Calculated properties

Calculations on Ti4CN3 (space group #12) with GFN1-xTB (tight binding) yield a mean atomic volume of 9.4 Å³ per atom.
Experiment gives CuSbSe2 (Pnma) a formation enthalpy of -98.49 kJ/mol (powder, 298 K, EMF). With rev-vdW-DF2, we obtain for CuSbSe2 (space group Immm) (remark: doubtful: it includes the strain energy of another functional's geometry) a formation energy per atom of 0.05 eV atom⁻¹.
With PBE+D3(BJ), we obtain for PbZrSe4 (space group #164) a near-Fermi-level density of states (DOS, window half-width ≈ 0.4 eV) of 0.408 states/eV per atom.
Calculations on MnNbB2 (space group #38) (ferromagnetic configuration) with DFT-PBE yield a mean atomic volume of 10.0 Å³ per atom.